First-principles data

## Ti6Nb2MoNi3 in Cmmm, #65
PBEsol results
remark: doubtful: it relaxed to a cell whose proportions differ from the given one's by over 8%
average volume per atom: 14.7 A^3/atom

## K2CdBrCl3 in Cm
HSE06 results
average volume per atom: 30.0 A^3/atom

## CaScSe2 in R-3m, #166
SevenNet-l3i5 (machine-learned potential) results
average volume per atom: 23.0 A^3/atom

## Sc3Cu4Si2 in P-62m, #189
r²SCAN results
average volume per atom: 15.4 A^3/atom

## Ruddlesden-Popper Ba2ZrO4 in I4/mmm
LDA results
average volume per atom: 16.2 A^3/atom
expt.: volume 17.16 Å³/atom (diffraction)

## Ag2Al in Cmmm, #65
PBEsol results
average volume per atom: 16.1 A^3/atom

## Rb2CaZnF6 in Fm-3m
PBEsol results
average volume per atom: 15.5 A^3/atom

## CaCuAs in P4/nmm, #129
PBEsol results
average volume per atom: 18.8 A^3/atom

## Al4P2AsSb in R3m, #160
r2SCAN+D3(BJ) results
average volume per atom: 22.8 A^3/atom

## skippenite (Bi2Se2Te), P = 3 GPa
HSE06+D3(BJ) results
average volume per atom: 27.3 A^3/atom
expt.: Bi2Se2Te (R-3m) at ambient pressure: volume 29.43 Å³/atom (diffraction)

## Ti2BN in Cmcm, #63
BEEF-vdW results
average volume per atom: 10.2 A^3/atom

## BaZrAsPO8 in Cm, #8, ε_biax = -1.6% in the (001) plane
PBEsol results
average volume per atom: 15.1 A^3/atom

## Ga7AlN5As3 in P3m1, #156
r²SCAN results
average volume per atom: 15.0 A^3/atom

## RbReCl6 in R-3
PET-OMat-S (machine-learned potential) results
average volume per atom: 30.2 A^3/atom

## Cd5ZnSe3STe2 in Cm
r²SCAN results
average volume per atom: 29.2 A^3/atom

## Cd2OSe in Pnma
HSE06 results
average volume per atom: 20.5 A^3/atom